cubic CaAuBi: calculated and measured properties

### Lattice constant a
| source | value | notes |
|---|---|---|
| PBEsol | 6.85 Å | calculated |
| r²SCAN | 6.908 Å | calculated |
| measured | 6.851 Å | diffraction |

### Volume
| source | value | notes |
|---|---|---|
| r2SCANh | 27.28 Å³/atom | calculated |
| vdW-DF-cx | 27.45 Å³/atom | calculated |
| r2SCAN+SOC | 27.48 Å³/atom | calculated |
| PBE | 28.22 Å³/atom | calculated |
| r2SCAN+D3(BJ)-ATM | 27.03 Å³/atom | calculated |
| r2SCAN-L | 27.85 Å³/atom | calculated |
| r²SCAN | 27.45 Å³/atom | calculated |
| rev-vdW-DF2 | 27.87 Å³/atom | calculated |
| HSEsol | 26.55 Å³/atom | calculated |
| LDA | 25.8 Å³/atom | calculated |
| PET-OMAD-S (machine-learned potential) | 26.67 Å³/atom | calculated |
| HSE06 | 27.5 Å³/atom | calculated |
| PBEsol | 26.76 Å³/atom | calculated |
| PBE+D3 | 27.13 Å³/atom | calculated |
| measured | 26.80 Å³/atom | diffraction |